First-principles data

Within MACE-MPA-0 (machine-learned potential), Au in Fm-3m (-1.5% biaxial strain in the (110) plane) is found to have an atomic volume of 18.0 Å³/atom. When unstrained Au (Fm-3m) is measured, the volume is 16.96 Å³/atom (diffraction).
Within GFN1-xTB (tight binding), zinc-blende indium(III) phosphide in No. 216 (uniaxial [001] strain of -2.25%) is found to have an atomic volume of 26.5 Å³/atom. Experimentally, unstrained InP (F-43m) has a volume of 25.41 Å³/atom (diffraction).
Within DFT-PBEsol, rock-salt TiN in Fm-3m is found to have an atomic volume of 9.3 Å³/atom. In experiments on it, the volume is 9.49 Å³/atom (diffraction).
NaCl-type yttrium monoantimonide was studied in PET-OMat-S (machine-learned potential), where its atomic volume equals 29.9 Å³/atom. In experiments on it, the volume is 29.28 Å³/atom (diffraction).
cubic BaF2 in Fm-3m was studied in rSCAN, where its atomic volume equals 19.9 Å³/atom. In experiments on BaF2 (Fm-3m), the volume is 19.86 Å³/atom (diffraction).
AlB2-type magnesium diboride (uniaxial [112̄0] strain of -1%) was studied in RPBE, where its atomic volume equals 9.8 Å³/atom. Experiment gives unstrained MgB2 (P6/mmm) a volume of 9.68 Å³/atom (diffraction).
CsN₂ in No. 139 was studied in revPBE, where its atomic volume equals 27.7 Å³/atom.
Within DFT-PBE, Mg3Sb2 in P-3m1 is found to have an atomic volume of 26.5 Å³/atom. In experiments on Mg3Sb2 (P-3m1), the volume is 26.18 Å³/atom (diffraction).
Within DFT (LDA), omega-titanium (under 6 GPa) is found to have an atomic volume of 15.2 Å³/atom. Experimentally, Ti (P63/mmc) at ambient pressure has a volume of 17.66 Å³/atom (diffraction).
KNa₂Sb in No. 225 (under 1.5 GPa) was studied in DFT (LDA), where its atomic volume equals 25.2 Å³/atom.
Within DFT-r2SCAN, LaRuSi₃ in No. 107 is found to have an atomic volume of 18.1 Å³/atom.
Within GFN1-xTB (tight binding), zinc-blende SiGe in No. 216 (-1% (001) biaxial strain) is found to have an atomic volume of 22.9 Å³/atom.
Within PET-OMat-S (machine-learned potential), γ-cuprous iodide is found to have an atomic volume of 27.8 Å³/atom. When it is measured, the volume is 27.74 Å³/atom (diffraction).
A-lanthanum(III) oxide (under 10 GPa) was studied in PBEsol+D3(BJ), where its atomic volume equals 14.5 Å³/atom. As measured, La2O3 (Ia-3) at ambient pressure has a volume of 18.62 Å³/atom (diffraction).
wurtzite CdSe in P63mc (at 1.5 GPa) was studied in DFT-PBEsol, where its atomic volume equals 27.5 Å³/atom. In the lab, CdSe (P63mc) at ambient pressure shows a volume of 28.05 Å³/atom (diffraction).
zinc-blende cadmium(II) telluride in No. 216 (+1.5% (001) biaxial strain) was studied in Stillinger-Weber (force field), where its atomic volume equals 35.0 Å³/atom. Experimentally, unstrained CdTe (F-43m) has a volume of 34.01 Å³/atom (diffraction).
zinc aluminate spinel in No. 227 (uniaxial [001] strain of +2.4%) was studied in DFT-PBEsol, where its atomic volume equals 9.6 Å³/atom. As measured, unstrained ZnAl2O4 (Fd-3m) has a volume of 9.44 Å³/atom (diffraction).
Within PET-MAD-S 1.6 (machine-learned potential), dimagnesium silicate in No. 227 (under 5 GPa) is found to have an atomic volume of 9.1 Å³/atom. In experiments on Mg2SiO4 (Fd-3m) at ambient pressure, the volume is 9.36 Å³/atom (diffraction).
Within DFT-PBE, Al₂PAs in No. 156 (+2.4% (112̄0) biaxial strain) is found to have an atomic volume of 23.0 Å³/atom.
Within RPBE+D3, caesium auride in No. 221 (+1.2% (110) biaxial strain) is found to have an atomic volume of 47.2 Å³/atom. As measured, unstrained CsAu (Pm-3m) has a volume of 38.71 Å³/atom (diffraction).
LiF in Fm-3m was studied in PET-OMAD-S (machine-learned potential), where its atomic volume equals 8.0 Å³/atom. Experimentally, it has a volume of 8.17 Å³/atom (diffraction).
NbW₂ in No. 139 was studied in PET-OMAD-S (machine-learned potential), where its atomic volume equals 16.3 Å³/atom.
FeAs2 in Pnnm was studied in PET-OMAD-S+D3(BJ) (machine-learned potential), where its atomic volume equals 14.3 Å³/atom. As measured, it has a volume of 15.24 Å³/atom (diffraction).
boron nitride in No. 187 was studied in r2SCAN+rVV10, where its atomic volume equals 8.7 Å³/atom. In experiments on BN (F-43m), the volume is 5.91 Å³/atom (diffraction).
LiAsH₆ in No. 148 was studied in DFT-PBEsol, where its atomic volume equals 8.1 Å³/atom.
GaAl₃N₄ in No. 156 was studied in DFT-r2SCAN, where its atomic volume equals 10.7 Å³/atom.
antifluorite Na2Se in Fm-3m (+1% biaxial strain in the (001) plane) was studied in SevenNet-0 (machine-learned potential), where its atomic volume equals 27.6 Å³/atom. Measurements on unstrained Na2Se (Fm-3m) find a volume of 26.31 Å³/atom (diffraction).
Within DFT-PBE, O1-lithium titanium disulfide is found to have an atomic volume of 16.0 Å³/atom. As measured, it has a volume of 16.03 Å³/atom (diffraction).
Within DFT-r2SCAN, bcc tantalum metal (under 4.5 GPa) is found to have an atomic volume of 17.7 Å³/atom. Experimentally, Ta (Im-3m) at ambient pressure has a volume of 18.01 Å³/atom (diffraction).
Within DFT-PBEsol, Na3As-type trisodium antimonide is found to have an atomic volume of 28.8 Å³/atom. In experiments on Na3Sb (P63/mmc), the volume is 29.48 Å³/atom (diffraction).
Within DFT-PBE, B2 BePd in Pm-3m is found to have an atomic volume of 11.3 Å³/atom. Experiment gives BePd (Pm-3m) a volume of 11.13 Å³/atom (diffraction).
Within non-SCC DFTB (tight binding), β-cristobalite silicon dioxide in No. 122 is found to have an atomic volume of 14.1 Å³/atom. Experimentally, SiO2 (P3221) has a volume of 12.55 Å³/atom (diffraction).